monoclinic Hg2O4S (space group P2/c) by AM05 → calculated least direct gap 2.94 eV
scheelite-type PbWO4 (space group I41/a), on the r2SCAN structure by QSGW with the vertex → calculated least direct gap 5.67 eV [measured: optical gap 4.3 eV (exciton peak from polarized reflectivity)]
orthorhombic FeO4S (space group Pnma) by MS2 → calculated least direct gap 1.65 eV
antifluorite Mg2Ge (space group Fm-3m), on the r2SCAN structure by B3LYP → calculated least direct gap 2.16 eV [measured: smallest direct gap 1.64 eV (antifluorite, E0 transition at k = 0, tentative assignment, electroreflectance)]
monoclinic As2K3S8Sm (space group C2/c) by r2SCAN-L (remark: 4f levels left out) → calculated least direct gap 2.00 eV [measured: band gap 2.2 eV (UV/vis/NIR spectroscopy)]
alpha-Bi2O5Se by HSE06 → calculated least direct gap 4.42 eV
ZnCr2Se4 (space group Fd-3m) by HSEsol → calculated least direct gap 1.16 eV [measured: optical gap 1.28 eV (spinel, absorption edge)]
monoclinic InKSe2 (space group C2/c) by HSEsol → calculated least direct gap 2.50 eV [measured: InKSe2 (C2/c): optical gap 2.71 eV (at an unstated temperature, from a Tauc plot of absorption, on a film)]
monoclinic Cl4Te (space group C2/c) by vdW-DF3-opt2 → calculated least direct gap 2.90 eV
vacancy-ordered double perovskite Cs2I6Te, on the r2SCAN+rVV10 structure by HLE17 → calculated least direct gap 1.83 eV
orthorhombic perovskite CaO3Zr by PBE0 → calculated least direct gap 6.43 eV
tetragonal BiOCl (space group P4/nmm), on the r2SCAN+rVV10 structure by HSE06 → calculated least direct gap 4.12 eV [measured: smallest direct gap 3.5 eV (298 K, optical absorption)]